First-principles data

With revPBE, we obtain for CuAu-I ordered GaInAs2 (+1.5% (001) biaxial strain, out-of-plane dimension fixed) an E(ε) − E(0) of 3.934 meV atom⁻¹ and a ⟨σ_∥⟩ (tension positive) of 1.618 GPa.
Calculations on Hf2ZrTiN4 (P2/m) (+1% biaxial strain in the (001) plane) with PET-OMat-S (machine-learned potential) yield an atomic volume of 11.5 A^3/atom.
Calculations on monoclinic GeSi2N4 (Pm) (uniaxially strained by +1.5% along [100], zero transverse strain) with GFN1-xTB (tight binding) yield a hole effective mass (harmonic mean over directions) of 2.043 mₑ, an E(ε) − E(0) of 2.211 meV atom⁻¹ and an applied uniaxial stress (σ > 0 for tension) of 3.979 GPa.
In experiments on ZnAl2Se4 (I-4), the volume is 23.58 Å³/atom (diffraction). With DFT-PBE, we obtain for ZnAl2Se4 (I-4) an atomic volume of 24.9 A^3/atom.